Compound & Space group & System & measured & Method & Calculated band-gap energy [eV] \\
\hline
Sb4Se3Te3 & - & sheet, -1.5% biaxial strain in its plane & - & HSE06@PBE & 0.57 \\
ordered Hf₀.₅Ti₀.₅Se₂ & P2₁/m, monoclinic & - & - & PBEsol+U & 0.63 \\
Sr2NiWO6 & Fm-3m & on the lattice of Ba2NiWO6 & unstrained Sr2NiWO6 (I4/m): band gap 3.17 eV (powder, diffuse reflectance) & PBE0 & 4.96 \\
ordered GeS₀.₅Se₀.₅ & R3m, rhombohedral & - & GeS0.5Se0.5 (alloy, Pnma): band gap 1.28 eV (optical absorption) & HSE06@PBE & 0.26 \\
rhombohedral LN & R3c, rhombohedral & - & band gap 4.0 eV (approximate) & mBJ & 4.20 \\
zinc gallium telluride & I4̄, tetragonal & in the unit cell of CdGa₂Te₄ & unstrained ZnGa2Te4 (defect chalcopyrite, I-4): band gap 1.35 eV (298 K, structure assignment uncertain) & LDA & 0.68 \\
strontium cadmium fluoride (SrCdF₄) & R3̄m, rhombohedral & at a pressure of 8 GPa & - & PBE0@PBE & 7.39 \\
ordered LiCl₀.₅Br₀.₅ & R3̄m, rhombohedral & - & - & HSE06@PBE & 6.12 \\